[r2SCAN meta-GGA] tetragonal Pd₁₅Se₂ (space group P4mm): bulk modulus = 141 GPa
[r²SCAN+rVV10] orthorhombic AlGa₂InO₆ (space group Pna2₁): bulk modulus = 169 GPa
[r2SCAN meta-GGA] monoclinic Ni₃V (space group P2₁/m): bulk modulus = 240 GPa
[r2SCAN meta-GGA] orthorhombic BeCu₈Pt₁₆Lu₇ (space group Imm2): bulk modulus = 172 GPa
[DFT (PBEsol)] cubic SrGeO₃ (space group Ia3̄): bulk modulus = 116 GPa [experiment: SrGeO3 (Pm-3m): bulk modulus 194 GPa (powder X-ray diffraction in a diamond anvil cell)]
[r2SCAN meta-GGA] cubic Cu₇Pt (space group Fm3̄m): bulk modulus = 178 GPa
[r²SCAN+rVV10] triclinic GaInLi₂Si₂Te₂Se₆ (space group P1): bulk modulus = 29 GPa
[r²SCAN+rVV10] triclinic Ca₂LiIBr₂ClF (space group P1̄): bulk modulus = 18 GPa
[r2SCAN meta-GGA] trigonal Fe₁₂NaSb₆ (space group P3̄1m): bulk modulus = 71 GPa
[r²SCAN+rVV10] tetragonal BeZn₂MgTe₄ (space group I4̄): bulk modulus = 50 GPa
[r2SCAN meta-GGA] MnFeAl3Si (space group Amm2): bulk modulus = 153 GPa
[r2SCAN meta-GGA] orthorhombic AcAsS (space group Pnma): bulk modulus = 70 GPa